DFT results

According to PBE0@PBE, the (0 1 0) face of orthorhombic CsI₃ (cesium triiodide) (space group Pnma) (10.2 Å film) has a calculated band gap of 3.36 eV. Experimentally, bulk CsI3 (Pnma) has a band gap of 1.79 eV (single crystal).
At the BLYP level, the (0 0 1) face of cubic Li₂Pt₃B (space group P4₃32) (6.8 Å film) shows a calculated band gap of 0.00 eV. When bulk Li2Pt3B (P4332) is measured, the band gap is 0 eV (a metal, no gap).